DFT results

ZnPtSb (space group F-43m, #216) by r2SCAN → crystallographic density D$_x$ 10.69 g/cm3, avg. NN distance r$_{NN}$ 2.682 Å, a-axis lattice constant 6.193 Å, average distance from the Zn site to its 4 nearest neighbors 2.682 Å
InGaB2Sb4 (space group Amm2) by r2SCAN → crystallographic density D$_x$ 5.852 g/cm3, avg. NN distance r$_{NN}$ 2.444 Å, a-axis lattice constant 4.044 Å, b lattice parameter 8.110 Å, cell length c 12.00 Å, mean interatomic distance between boron and its 4 nearest neighbouring atoms 2.381 Å
CsBeBr$_3$ (space group C2/m, #12) by r2SCAN → crystallographic density D$_x$ 3.763 g/cm3, avg. NN distance r$_{NN}$ 2.481 Å, b lattice parameter 9.565 Å, cell length c 5.927 Å, average distance between each Br atom and its closest neighbour 2.181 Å
CaMgIn (space group P4/nmm, #129) by r2SCAN → crystallographic density D$_x$ 3.561 g/cm3, avg. NN distance r$_{NN}$ 3.111 Å, a-axis lattice constant 4.488 Å, cell length c 8.298 Å, average distance from the In site to its 9 nearest neighbors 3.181 Å
SrLa2Te2F4 (space group I4/mmm) by HSE06 → crystallographic density D$_x$ 6.077 g/cm3, avg. NN distance r$_{NN}$ 2.716 Å, a-axis lattice constant 4.233 Å, cell length c 21.25 Å, average distance from the Te site to its 9 nearest neighbors 3.386 Å
Cd$_5$Ag (space group P-6m2, #187) by r2SCAN → crystallographic density D$_x$ 9.076 g/cm3, avg. NN distance r$_{NN}$ 2.981 Å, a-axis lattice constant 3.133 Å, average distance from the Cd site to its 12 nearest neighbors 3.082 Å
Cd2Al3InO8 (space group R-3m) by r2SCAN → crystallographic density D$_x$ 5.795 g/cm3, avg. NN distance r$_{NN}$ 1.981 Å, a-axis lattice constant 5.938 Å, cell length c 15.44 Å, mean interatomic distance between aluminum and its 6 nearest neighbouring atoms 1.944 Å, mean interatomic distance between indium and its 6 nearest neighbouring atoms 2.157 Å
Cu$_2$MgSiSe$_2$Te$_2$ (space group C2, #5) by r2SCAN → crystallographic density D$_x$ 4.971 g/cm3, avg. NN distance r$_{NN}$ 2.436 Å, a-axis lattice constant 12.67 Å, b lattice parameter 5.919 Å, cell length c 5.902 Å, lattice angle β of the conventional cell 116.6 degrees
CaPt$_2$Sn (space group P4/mmm, #123) by r2SCAN → crystallographic density D$_x$ 11.96 g/cm3, avg. NN distance r$_{NN}$ 2.922 Å, a-axis lattice constant 4.592 Å, cell length c 3.614 Å, average distance from the Pt site to its 8 nearest neighbors 2.922 Å
Na$_2$MgSiSe$_4$ (space group I-42m, #121) by r2SCAN → crystallographic density D$_x$ 3.678 g/cm3, avg. NN distance r$_{NN}$ 2.543 Å, a-axis lattice constant 7.567 Å, cell length c 6.533 Å, average distance from the Mg site to its 4 nearest neighbors 2.606 Å
C$_2$HgN$_2$Te$_2$ (space group P2$_1$/c, #14) by HSE06+D3 → crystallographic density D$_x$ 4.446 g/cm3, avg. NN distance r$_{NN}$ 1.634 Å, a-axis lattice constant 6.023 Å, b lattice parameter 4.587 Å, cell length c 13.80 Å, lattice angle β of the conventional cell 95.74 degrees
half-Heusler TiPdSn (space group F-43m) by r2SCAN → crystallographic density D$_x$ 7.697 g/cm3, avg. NN distance r$_{NN}$ 2.674 Å, a-axis lattice constant 6.176 Å, average distance from the Ti site to its 4 nearest neighbors 2.674 Å
cubic double perovskite Ba$_2$ScTaO$_6$ by HSE06 → crystallographic density D$_x$ 7.132 g/cm3, avg. NN distance r$_{NN}$ 2.189 Å, a-axis lattice constant 5.813 Å, cell length c 8.221 Å, average distance from the Sc site to its 6 nearest neighbors 2.117 Å [experiment: a = 8.226 Å (powder, synchrotron X-ray diffraction)]
Mg$_5$CdSe$_6$ (space group Cm, #8) by HSE06 → crystallographic density D$_x$ 3.656 g/cm3, avg. NN distance r$_{NN}$ 2.582 Å, a-axis lattice constant 7.329 Å, b lattice parameter 12.69 Å, cell length c 7.329 Å, lattice angle β of the conventional cell 109.5 degrees
Sc$_4$LiCu (space group Cmmm, #65) by r2SCAN → crystallographic density D$_x$ 3.368 g/cm3, avg. NN distance r$_{NN}$ 2.877 Å, a-axis lattice constant 4.682 Å, b lattice parameter 11.26 Å, cell length c 4.681 Å, avg. 1NN shell distance (Sc site) 3.160 Å
ZnBeSe$_2$ (space group I-42d, #122) by r2SCAN → crystallographic density D$_x$ 4.880 g/cm3, avg. NN distance r$_{NN}$ 2.296 Å, a-axis lattice constant 5.434 Å, cell length c 10.71 Å, mean interatomic distance between zinc and its 4 nearest neighbouring atoms 2.444 Å
InAlN$_2$ (space group Pmm2, #25) by r2SCAN → crystallographic density D$_x$ 5.510 g/cm3, avg. NN distance r$_{NN}$ 1.992 Å, a-axis lattice constant 3.298 Å, b lattice parameter 3.298 Å, cell length c 14.11 Å, average distance from the N site to its 4 nearest neighbors 2.031 Å
PdPt$_3$Ge$_4$ (space group Pm, #6) by r2SCAN → crystallographic density D$_x$ 12.46 g/cm3, avg. NN distance r$_{NN}$ 2.485 Å, a-axis lattice constant 5.766 Å, b lattice parameter 3.681 Å, cell length c 6.165 Å, lattice angle β of the conventional cell 90.09 degrees
Nb$_4$Ta$_3$Mo$_2$ (space group P-3m1, #164) by r2SCAN → crystallographic density D$_x$ 11.74 g/cm3, avg. NN distance r$_{NN}$ 2.768 Å, a-axis lattice constant 4.642 Å, cell length c 8.389 Å, avg. 1NN shell distance (Ta site) 2.972 Å
Cd2Sc2O5 (space group R3m) by r2SCAN → crystallographic density D$_x$ 5.225 g/cm3, avg. NN distance r$_{NN}$ 2.123 Å, a-axis lattice constant 3.440 Å, cell length c 36.72 Å, avg. 1NN shell distance (Sc site) 2.127 Å
Mo$_5$W (space group P4/mmm, #123) by r2SCAN → crystallographic density D$_x$ 11.72 g/cm3, avg. NN distance r$_{NN}$ 2.730 Å, a-axis lattice constant 3.153 Å, cell length c 9.461 Å, avg. 1NN shell distance (Mo site) 2.828 Å
Co$_3$N (space group P-6m2, #187) by PBEsol → crystallographic density D$_x$ 8.643 g/cm3, avg. NN distance r$_{NN}$ 2.055 Å, a-axis lattice constant 2.570 Å, cell length c 6.408 Å, avg. 1NN shell distance (Co site) 2.324 Å [experiment: Co3N (hexagonal close-packed): density 7.92 g/cm³]
Cs$_2$PdCl$_4$ (space group P4/mmm, #123) by PBEsol → crystallographic density D$_x$ 3.415 g/cm3, avg. NN distance r$_{NN}$ 2.641 Å, a-axis lattice constant 7.365 Å, cell length c 4.607 Å, average distance from the Cs site to its 8 nearest neighbors 3.490 Å [experiment: density 3.39 g/cm³ (tetragonal), a = 7.438, c = 4.656 Å (tetragonal)]
GaAlPSb (space group Pmc2$_1$, #26) by r2SCAN → crystallographic density D$_x$ 4.231 g/cm3, avg. NN distance r$_{NN}$ 2.450 Å, a-axis lattice constant 4.090 Å, b lattice parameter 7.091 Å, cell length c 6.751 Å, average distance from the P site to its 4 nearest neighbors 2.405 Å